Simulation summary

PBEsol+D3(BJ) predicts that a (110)-oriented cubic Al1 Au1 Ga1 surface in F-43m, No. 216 (8.5 Å slab) has a WF of 4.7 eV.

PBE predicts that a (10-10)-oriented hexagonal Li1 Ta1 Zr1 surface in P63/mmc, No. 194 (16.5 Å slab) has a WF of 3.4 eV.

PBE predicts that the (110) surface of Ta3NbC4 in P4/mmm (9.0 Å film) has a WF of 3.6 eV.

PBEsol gives a (100)-oriented tetragonal Nb1 O4 Ti1 surface in I-4m2, No. 119 (5.9 Å slab) a WF of 3.7 eV.

PBE predicts that a (110)-oriented orthorhombic As1 Ga1 Sc2 Ta2 surface in F222, No. 22 (6.8 Å slab) has a WF of 3.6 eV.

vdW-DF-cx predicts that a (010)-oriented orthorhombic Ag2 Au3 In3 Pd4 surface in Imm2, No. 44 (18.9 Å slab) has a WF of 4.3 eV.

PBEsol predicts that a (110) surface slab of Co1 Fe1 (about 12 Å thick, with titanium in place of the outermost iron) has a WF of 4.4 eV.

WC gives a Ge_Te^0 center in a sheet of Ge4 S2 Se1 Te1 (calculated in a cell of 32 atoms) a WF of 4.5 eV.

LDA predicts that a (110)-oriented tetragonal N3 Nb1 Ti2 surface in I4/mmm, No. 139 (8.6 Å slab) has a WF of 3.1 eV.

Experimentally, the (001) surface of Al (Fm-3m) has a work function of 4.41 eV (fcc, (001) face). LDA predicts that the (001) surface of Al in Fm-3m (10.0 Å film) has a WF of 4.4 eV.

PBEsol gives a (11-20) surface slab of nickel arsenide (about 7 Å thick, with manganese in place of the outermost nickel) a WF of 4.8 eV.

PBE+D3(BJ) gives a two-dimensional structure of Pt2 Se3 Te1 (remark: doubtful) a WF of 4.6 eV.

Experimentally, Ni2Si (Pnma) has a work function of 4.94 eV. PBEsol gives a (001)-oriented δ-dinickel silicide surface (14.0 Å slab) a WF of 4.6 eV.

PBE predicts that a (101)-oriented tetragonal As2 Ca1 Co2 surface in I4/mmm, No. 139 (11.2 Å slab) has a WF of 4.5 eV.

revPBE predicts that a two-dimensional structure of S3 Ta4 Te5 (remark: doubtful) has a WF of 4.9 eV.

r2SCAN predicts that a (001) surface slab of Ag2 Al3 (film thickness ~10 Å, plane indexed on the ordered lattice) has a WF of 4.2 eV.

PBEsol predicts that a (100)-oriented monoclinic C6 Hf5 Ti1 surface in C2/m, No. 12 (9.7 Å slab) has a WF of 3.5 eV.

rev-vdW-DF2 gives a two-dimensional structure of tetragonal Cu1 S2 Sn1 in P4mm, No. 99 (3 monolayers) (remark: doubtful) a WF of 5.8 eV.

PBEsol gives a (100)-oriented tetragonal Cu2 P1 S2 Sc1 surface in I4/mmm, No. 139 (7.3 Å slab) a WF of 5.8 eV.

PBEsol gives a (010)-oriented orthorhombic Mo2 Nb1 Ti1 surface in Imm2, No. 44 (8.9 Å slab) a WF of 4.2 eV.

LDA predicts that a two-dimensional structure of trigonal zirconium ditelluride in P-3m1, No. 164 (2 monolayers) has a WF of 5.1 eV.

PBE gives a (110) surface slab of Ag1 Al2 Cu1 (~8 Å thick) a WF of 4.1 eV.

PBEsol gives a (11-20)-oriented trigonal Ga1 In2 Se1 Te2 surface in P3m1, No. 156 (8.4 Å slab) a WF of 4.4 eV.

PBEsol predicts that the (010) surface of Si2As2O in Cmc21 (9.5 Å film) has a WF of 4.8 eV.

PBE gives a (100)-oriented tetragonal Co1 Cu1 Ni1 surface in I4mm, No. 107 (3.7 Å slab) a WF of 4.2 eV.

PBEsol predicts that the (11-20) surface of 1H-CaAlSi in P-6m2 (8.4 Å film) has a WF of 4.2 eV.

As measured, Ru (P63/mmc) has a work function of 4.52 eV (mean of literature values, surface cleanliness less certain). optB86b-vdW gives a (110)-oriented fcc ruthenium metal surface (5.3 Å slab) a WF of 4.8 eV.

MS2 predicts that S substituting for P in a sheet of BP (1 in 16) has a WF of 3.8 eV.

LDA predicts that a (110)-oriented orthorhombic Ge1 Pt2 Si1 surface in Pmc21, No. 26 (9.3 Å slab) has a WF of 5.0 eV.

PBE gives a (111)-oriented L12 ZrIr3 surface (4.6 Å slab) a WF of 4.4 eV.

rVV10 gives the (101) surface of θ-Al2Cu in I4/mcm (9.4 Å film) a WF of 4.6 eV.

As measured, PdSe2 (puckered pentagonal layered, Pbca) has a work function of 4.88 eV (film, 20 layers, Kelvin probe force microscopy). PBEsol gives a (111)-oriented pyrite-type palladium diselenide surface (3.6 Å slab) a WF of 5.2 eV.